First-principles data

At the MACE-MPA-0 (machine-learned potential) level, Ga5P3As2 (space group Cm) (remark: without LO-TO splitting) shows a highest Γ-point phonon frequency of 351 1/cm.
At the PET-OMat-S (machine-learned potential) level, Mg2GeSi (space group Amm2, No. 38) (remark: without LO-TO splitting) shows a highest Γ-point phonon frequency of 337 1/cm.
According to HSE06+D3(BJ), AsFCl2 (space group Cm, No. 8) (at 3 GPa) (remark: without LO-TO splitting) has a highest Γ-point phonon frequency of 575 1/cm.
At the HSE06 level, tetragonal SrCuO2 (under uniaxial strain of +1.5% in the [100] direction) (remark: without LO-TO splitting) shows a highest Γ-point phonon frequency of 531 1/cm. When unstrained SrCuO2 (Cmcm) is measured, the highest zone-centre phonon is 580 cm⁻¹ (single crystal, polarized far-infrared reflectivity fit).
According to MACE-MPA-0 (machine-learned potential), Ag3SbTe4 (space group I-42m) (remark: without LO-TO splitting) has a highest Γ-point phonon frequency of 157 1/cm.
At the PET-OMat-S (machine-learned potential) level, Ti3Mo2Co (space group P4/mmm, No. 123) (remark: without LO-TO splitting) shows a highest Γ-point phonon frequency of 274 1/cm.
According to PET-OMat-S (machine-learned potential), Cu2ZrSe3 (space group C2/m, No. 12) (remark: without LO-TO splitting) has a highest Γ-point phonon frequency of 264 1/cm.
At the PBEsol level, Fr2ZnF4 (space group I4/mmm, No. 139) (remark: without LO-TO splitting) shows a highest Γ-point phonon frequency of 397 1/cm.
At the r2SCAN level, 10H-ZnS (space group P63mc) (+0.75% biaxial strain in the (11-20) plane) (remark: without LO-TO splitting) shows a highest Γ-point phonon frequency of 338 1/cm. In experiments on unstrained ZnS (F-43m), the highest zone-centre phonon is 277 cm⁻¹ (Raman scattering at room temperature).
According to HSE06+D3, α-oxygen (space group C2/m, No. 12) (at 1.5 GPa) (remark: without LO-TO splitting) has a highest Γ-point phonon frequency of 1740 1/cm.
At the r2SCAN level, SrMg2P2O8 (space group R-3) (remark: without LO-TO splitting) shows a highest Γ-point phonon frequency of 1189 1/cm.
According to HSE06, Ag2CdSiS2Se2 (space group Fmm2, No. 42) (remark: without LO-TO splitting) has a highest Γ-point phonon frequency of 478 1/cm.
At the PBEsol level, YAgOS (space group R-3m, No. 166) (in the YAgOSe lattice) (remark: without LO-TO splitting) shows a highest Γ-point phonon frequency of 459 1/cm.
According to vdW-DF, RbKH2 (space group R3m, No. 160) (remark: without LO-TO splitting) has a highest Γ-point phonon frequency of 770 1/cm.
At the HSE06 level, CuAlBr4 (space group I-4) (remark: without LO-TO splitting) shows a highest Γ-point phonon frequency of 389 1/cm.
At the PET-OMat-S (machine-learned potential) level, beta1-Cu3Al (space group Fm-3m) (remark: without LO-TO splitting) shows a highest Γ-point phonon frequency of 285 1/cm.